DFT results

tetragonal In1 Li1 O2 (space group P4/nmm), manganese substituting for lithium, +1.5% biaxial strain in the (001) plane (indexed on the ordered cell), 12.5% Mn doping by PBE+D3(BJ) → a-axis lattice constant 3.374 angstrom, c lattice constant 8.423 angstrom, average distance from the impurity site to the 4 nearest atoms 1.960 angstrom, volumetric strain based on volume per atom 1.668 %
M'-YTaO4 by PET-OMAD-S (machine-learned potential) → volume 12.1 Å3/atom [measured: volume = 12.21 Å³/atom (diffraction)]
tetragonal SrTiO3 (space group I4/mcm), bromine substituting for oxygen (4-fold site), x_Br = 16.7% by LDA+U → total spin moment m_s of the cell 1 Bohr magnetons, maximum site-projected spin moment 0.475 Bohr magnetons
monoclinic Cd1 Mg5 O6(100) surface (space group C2/m), thickness t = 13.9 Å by DFT-r2SCAN → IP 4.58 eV
zinc-blende InP (space group F-43m) by PBEsol+D3 → polycrystalline longitudinal elastic wave velocity v_l 4.804 km s⁻¹, polycrystalline transverse sound velocity 2.549 km s⁻¹, elastic Debye temperature θ_D 290.7 K [measured: longitudinal speed of sound = 4.99 km/s, transverse speed of sound = 3.103 km/s (zincblende, 300 K, one of two shear modes), Debye temperature = 321 K]
tetragonal Hf1 O6 Pb2 Sn1 (space group P4mm) by DFT-r2SCAN (remark: doubtful) → c lattice constant 4.157 angstrom
monoclinic Cd2 Hg3 Se6 Zn1 (space group Cm) by DFT-r2SCAN → a-axis lattice constant 22.38 angstrom, b lattice parameter 4.291 angstrom, c lattice constant 7.042 angstrom, conventional unit cell angle β 90.12 degrees
triclinic S3 Se1 Te1 Zn5 (space group P1) by PET-OMat-S+D3(BJ) (machine-learned potential) → ΔH_mix relative to Zn5S3Se2 (C2) and Zn5S3Te2 (C2) 3.953 meV per atom
monoclinic ordered MoS0.75Te1.25 (space group Cm) by rVV10 → computed largest spacing between adjacent energy levels near the Fermi level 0.448 eV, computed highest occupied to lowest unoccupied eigenvalue gap 0.448 eV
tetragonal Bi1 Ga1 (space group P4/nmm) by DFT-PBE → volume 27.5 Å3/atom
CrB (space group Cmcm), (001) surface, 11.6 Å film by DFT-PBEsol → average nearest-neighbour interatomic distance 1.938 angstrom, geometric slab thickness excluding atomic radii 10.13 angstrom, closest atom–atom distance 1.741 angstrom
monoclinic ordered Ge0.5Si2.5N4 (space group Pm), indium substituting for silicon (site 4 of 5), 1 of 10 replaced by DFT-PBEsol (remark: doubtful: the moment doesn't fit the electron count, so bands are partly filled on this k-mesh) → total spin moment m_s of the cell 0.667 Bohr magnetons, maximum site-projected spin moment 0.134 Bohr magnetons
cubic Co1 Ru2 Sn1 (space group Fm-3m) by WC → DOS within ~0.2 eV of E_F 1.621 states/eV per atom, avg. Fermi velocity v_F 2.007 10⁵ m/s, degree of spin polarisation around E_F -21.63 %, maximum site-projected spin moment 1.804 Bohr magnetons
rhombohedral Nb1 S1 Te1 (space group R3m), nanosheet, 1L nanosheet by LDA (VWN) → DOS within ~0.2 eV of E_F 1.138 states/eV per atom
stannite-type Cu2ZnGeSe4, magnesium substituting for copper, 1 of 8 replaced by PET-OMat-S (machine-learned potential) → substitution energy E_sub -1.35 eV
tetragonal Cu1 O1(101) surface (space group P42/mmc), thickness t = 7.7 Å by RPBE → work function 5.23 eV [measured: Cu1 O1 (C2/c): work function = 5.34 eV (photoelectric threshold of semiconductor, surface possibly not fully clean)]